* tetragonal LiBO2: PBEsol0 calculated maximum bandgap in the neighbourhood of the Fermi energy 9.794 eV, calculated energy separation between the highest filled and lowest empty states 9.794 eV [observed: LiBO2 (P21/c): optical gap 7.56 eV (vacuum-UV transmission cutoff)]